First-principles data

* HfSc₂Se₄ in Cmmm, #65: SevenNet-0 (machine-learned potential) cell volume per atom 23 Å3/atom
* CoNi2Al in R-3m, on the lattice of CoNi2Cu: DFT-PBEsol calculated electronic band gap 0.0 eV
* ZnO in P3m1, #156, +1.2% isotropic strain within the (0001) plane: TASK calculated minimum direct band gap 1.942 eV [observed: unstrained ZnO (P63mc): band gap = 3.2 eV (300 K)]
* CuTa₂ in P2₁/m, #11: PET-MAD-S 1.6 (machine-learned potential) bulk modulus K 165 GPa
* ordered Ba₀.₂₅Sr₀.₇₅S in P4/mmm, #123: DD-r²SCANH calculated minimum direct band gap 4.133 eV
* Pd2Zn3 in R-3m: rMS-RPBEl D(E) averaged from about 0.2 eV below to about 0.2 eV above EF 0.191 states/eV per atom
* LaCuO3 in R-3c: DFT (LDA) cell volume per atom 11 Å3/atom [observed: volume = 11.54 Å³/atom (diffraction)]
* Bi4Se2S in R-3m, at 1.5 GPa: r²SCAN+rVV10 D(E) averaged from about 0.2 eV below to about 0.2 eV above EF 0.082 states/eV per atom
* fluorite-type NiSi₂: MACE-MPA-0 (machine-learned potential) (remark: without LO-TO splitting) highest phonon wavenumber at q = 0 (without LO–TO splitting) 269 cm⁻¹
* Ga₃In₂BP₆ in Pmm2, #25: DFT-HSE06 calculated minimum direct band gap 1.106 eV, directionally averaged hole effective mass (harmonic mean) 0.262 m_0
* AuNi₄Zr in F4̄3m, #216: DFT-PBEsol Hill-averaged Poisson ratio 0.297, polycrystalline longitudinal elastic wave velocity vl 5.489 km/s, transverse elastic wave velocity in the polycrystal 2.947 km/s, Debye temperature derived from elastic moduli 419.1 K
* Ge₇C₉ in P3m1, #156: PET-OMat-S (machine-learned potential) bulk modulus K 161 GPa
* GaGd₃O in Pm3̄m, #221: HSE12s (remark: not the ground state) magnetic moment per atom 4.5 μB/atom
* AgAl₄LaS₈ in R3m, #160: DFT-r2SCAN directionally averaged hole effective mass (harmonic mean) 0.848 m_0
* AuK₂Rb₂ICl₂ in P2/m, #10: DFT-PBEsol electron effective mass m* 0.60 m_0
* AuRbCsI in F4̄3m, #216: DFT-HSE06 formation energy from the elements -0.9 eV/atom